Simulation summary

With DFT-r2SCAN, we obtain for AcTeBr (space group P21/c) a formation energy of -2.09 eV/atom.

Calculations on beta-Li3TaO4 (space group C2/c) with DFT-HSE06 yield a theoretical band gap of 6.22 eV. Experiment gives Li3TaO4 (C2/c) a smallest direct gap of 4.85 eV (diffuse reflectance).

With DFT-r2SCAN, we obtain for Li2ScH4 (space group R-3m) a theoretical band gap of 0.00 eV.

Calculations on LaCo4B4 (space group P4_2/n) with DFT-r2SCAN yield a formation energy of -0.36 eV/atom.

With DFT-r2SCAN, we obtain for BiO(HCO2) (space group Cmme) a volume of 13.0 Å³/atom.

With r2SCAN+rVV10, we obtain for LuScW2N6 (space group R3) a lowest optical vibration at Γ of 122 cm⁻¹ and a highest vibration at Γ, with the longitudinal shift of 973 cm⁻¹.

Calculations on Zr4RuP (space group P4/mcc) with DFT-r2SCAN yield a magnetic moment of 0.00 μB/atom.

With DFT-PBE, we obtain for Ni2PdGa2 (space group P3m1) a volume of 14.4 Å³/atom.